Simulation summary

Within DFT (r2SCAN), Pt$_5$Au (space group P4/mmm) (at 5 GPa) is found to have a volume of 15.3 Å³/atom.

In$_4$GaAsSb$_4$ (space group Imm2) (+2.4% biaxial strain in the (001) plane) was studied in DFT (PBEsol), where its lowest optical phonon at the zone centre (negative if imaginary) equals 34.41 cm⁻¹.

Mg$_3$Rh$_2$PdIn$_3$ (space group P$\bar{6}$2m) was studied in MS2, where its volume equals 17.5 Å³/atom.

Within SCAN, NbTaAl6 (space group C2/m) is found to have a density of states within about 0.2 eV of the Fermi level of 0.133 states/eV per atom.

InGa$_5$NPAs$_4$ (space group Pmm2) was studied in DFT (PBEsol), where its lowest optical phonon at the zone centre (negative if imaginary) equals 56.71 cm⁻¹.

Within DFT (PBEsol), BaCdAl (space group I4/mmm) is found to have a density of states within about 0.2 eV of the Fermi level of 0.620 states/eV per atom, a shear modulus (Hill average) of 16.90 GPa, a Young's modulus (Hill average) of 41.38 GPa, an elastic constant C11 of 62.18 GPa, an elastic constant C12 of 2.61 GPa and an elastic constant C13 of 17.38 GPa.

Within DFT (PBEsol), AgInSnSe$_4$ (space group I$\bar{4}$) is found to have a formation energy of -0.35 eV/atom.

Ag$_2$Sc$_2$S$_3$Se (space group C2) was studied in PET-MAD-S 1.6 (machine-learned potential), where its lowest optical phonon at the zone centre (negative if imaginary) equals 16.09 cm⁻¹.

Within DFT (PBEsol), Ag$_2$Cu$_2$Sn (space group I4mm) (remark: doubtful: it relaxed to a cell whose proportions differ from the given one's by over 8%) is found to have a lowest optical phonon at the zone centre (negative if imaginary) of 73.47 cm⁻¹.

Within HISS, CdZn$_4$Se$_4$Te (space group Cm) is found to have a calculated smallest direct gap of 2.315 eV.

Within MACE-MPA-0 (machine-learned potential), RbLiCdO$_2$ (space group P3m1) is found to have a shear modulus (Hill average) of 25.03 GPa, a Young's modulus (Hill average) of 64.25 GPa, an elastic constant C11 of 76.70 GPa, an elastic constant C12 of 27.60 GPa, an elastic constant C13 of 33.82 GPa and an elastic constant C33 of 108.9 GPa.

Within rVV10, TiReS3Se (space group P3m1) is found to have an elastic constant C13 of 11.51 GPa, an elastic constant C33 of 72.34 GPa, an elastic constant C44 of 10.73 GPa, a largest spin moment on one atom of 0.302 μB and a Poisson's ratio (Hill average) of 0.336.

BaCaAg2As2 (space group P-3m1) (+1% biaxial strain in the (11-20) plane) was studied in revPBE0+SOC, where its volume equals 25.9 Å³/atom.

RhPt$_3$ (space group Pm$\bar{3}$m) was studied in SevenNet-0 (machine-learned potential) (remark: without LO-TO splitting), where its highest zone-center phonon equals 132 cm-1.

Within ωB97X, CsKRb$_2$Na$_4$Te$_4$ (space group I4mm) is found to have a calculated smallest direct gap of 6.797 eV.

Within PET-OMat-S (machine-learned potential), InAl2NAs2 (space group Imm2) (-2.25% biaxial strain in the (100) plane, other dimensions held) is found to have a lowest optical phonon at the zone centre (negative if imaginary) of 97.81 cm⁻¹.

Cu$_3$Hg$_2$In$_3$Te$_8$ (space group P$\bar{4}$) was studied in SevenNet-l3i5 (machine-learned potential), where its lowest optical phonon at the zone centre (negative if imaginary) equals 21.38 cm⁻¹.

Within DFT (PBEsol), KNa2SbSe3S (space group Cm) is found to have a mean distance from the Na site to its 4 nearest neighbours of 3.026 Å.

Within hybrid DFT (HSE06), Mg$_2$CdZnO$_4$ (space group Pmmm) is found to have a calculated band gap of 2.45 eV.

MgNb$_2$Ru$_3$ (space group P4/mmm) was studied in HISS, where its calculated band gap equals 0.00 eV.

Within DFT (PBEsol), Au$_2$CdI$_4$ (space group I$\bar{4}$2m) is found to have a bulk modulus of 16 GPa.

Within DFT (LDA), L12 TaRh$_3$ (-3.6% uniaxial strain along [110]) is found to have a lowest optical phonon at the zone centre (negative if imaginary) of 129.3 cm⁻¹.

Within PET-OMat-S (machine-learned potential), AgCuMnSiTe$_4$ (space group I$\bar{4}$) (remark: without LO-TO splitting) is found to have a highest zone-center phonon of 321 cm-1.

Within DFT (PBEsol), CaO (+1.6% uniaxial strain along [110]) (remark: without LO-TO splitting) is found to have a highest zone-center phonon of 286 cm-1. In the lab, unstrained CaO (Fm-3m) shows a highest zone-centre phonon of 295 cm⁻¹ (infrared dielectric response).